With GFN1-xTB (tight binding), we obtain for open-framework Si (Si24) (biaxial ε_∥ = +1%, (010) plane) (remark: without LO-TO splitting) a highest-frequency Γ mode without LO–TO splitting of 466 cm^-1. When unstrained Si (diamond, Fd-3m) is measured, the highest zone-centre phonon is 520.2 cm⁻¹ (single crystal, 298 K, Raman scattering). Calculations on ordered Mg0.75Cd0.25Se (space group Cmmm) (lattice fixed to that of Mg3ZnSe4) with PBEsol (remark: without LO-TO splitting) yield a highest-frequency Γ mode without LO–TO splitting of 318 cm^-1. With MACE-MPA-0 (machine-learned potential), we obtain for In2O (space group P63mc) (lattice fixed to that of Sc2O) (remark: without LO-TO splitting) a highest-frequency Γ mode without LO–TO splitting of 244 cm^-1. With PBEsol, we obtain for KTlCu4Nb2S8 (space group Pm) (biaxial ε_∥ = +1%, (100) plane) (remark: without LO-TO splitting) a highest-frequency Γ mode without LO–TO splitting of 444 cm^-1. Calculations on Sn3S2Se4 (space group P3m1) (-1% uniaxial strain along [0001]) with HSE06+D3(BJ) (remark: without LO-TO splitting) yield a highest-frequency Γ mode without LO–TO splitting of 338 cm^-1. With PBEsol, we obtain for Al2GeSe (space group I-42d) (biaxial ε_∥ = +1%, (001) plane) (remark: without LO-TO splitting) a highest-frequency Γ mode without LO–TO splitting of 380 cm^-1. Calculations on BaMgAu2 (space group R-3m) with PBEsol (remark: without LO-TO splitting) yield a highest-frequency Γ mode without LO–TO splitting of 254 cm^-1. With vdW-DF-C09, we obtain for 1T-PdSe2 (under 4 GPa) (remark: without LO-TO splitting) a highest-frequency Γ mode without LO–TO splitting of 233 cm^-1. In experiments on PdSe2 (orthorhombic puckered pentagonal layered, Pbca) at ambient pressure, the highest zone-centre phonon is 271.5 cm⁻¹ (300 K, Raman).